DFT results

VNa3B6O13 (P2_12_12_1, no. 19), using the r²SCAN-relaxed structure by B3LYP (remark: it relaxed far from the starting structure) => theoretical minimum direct band gap 5.42 eV
Zn2P2S6 (C2/m) by optB86b-vdW => theoretical minimum direct band gap 2.37 eV
trirutile zinc antimonate, using the r²SCAN-relaxed structure by G0W0@r²SCAN => theoretical minimum direct band gap 3.25 eV [experimental value: band gap 3.35 eV (powder, UV-vis diffuse reflectance)]
Pb4FeSb6S14 (P21/c) by PBE0 => theoretical minimum direct band gap 2.71 eV
1T-platinum disulfide (P-3m1, no. 164), geometry: r2SCAN-rVV10 by r²SCAN0 => theoretical minimum direct band gap 2.37 eV
sillenite TiBi12O20, using the r²SCAN-relaxed structure by evGW0 => theoretical minimum direct band gap 4.23 eV
ZnCr2O4 (Fd-3m) by revPBE => theoretical minimum direct band gap 1.66 eV
ErPdSb (F-43m) by vdW-DF3-opt2 (remark: 4f levels left out) => theoretical minimum direct band gap 0.81 eV
tetragonal thallium monosulfide (I4/mcm, no. 140), geometry: r2SCAN-rVV10 by DD-r²SCANH with spin-orbit coupling => theoretical minimum direct band gap 1.52 eV [experimental value: TlS (TlS II, α-NaFeO2 type, R-3m): optical gap 1.0 eV (298 K, metastable high-pressure phase, measured at ambient pressure; approximate, ±0.1 eV, optical absorption)]
sodium metasilicate (Cmc2_1, no. 36) by DFT (PBEsol) => theoretical minimum direct band gap 4.19 eV
In2Na2GeS6 (Cc, no. 9), geometry: r2SCAN-rVV10 by B3LYP => theoretical minimum direct band gap 3.66 eV [experimental value: band gap 3.17 eV (powder, 298 K, UV-vis diffuse reflectance)]
Sr2Co2O5 (Ima2) by PBE0 => theoretical minimum direct band gap 3.47 eV
Mn3Sm2Sb4S12 (C2/m, no. 12) by PBE0 (remark: 4f levels left out) => theoretical minimum direct band gap 2.77 eV [experimental value: optical gap 1.5 eV]
wurtz-kesterite SnZnLi2Se4, using the r²SCAN-relaxed structure by DD-RSH-CAM with spin-orbit coupling => theoretical minimum direct band gap 3.14 eV [experimental value: band gap 2.0 eV (monoclinic)]
bismuth copper oxyselenide (P4/nmm, no. 129), using the r²SCAN-relaxed structure by r²SCAN with spin-orbit coupling => theoretical minimum direct band gap 0.21 eV
nickel tungstate (P2/c, no. 13) by r²SCANh => theoretical minimum direct band gap 3.67 eV [experimental value: NiWO4 (P2/c): smallest direct gap 3.0 eV (nanostructure, UV-Vis-NIR absorbance)]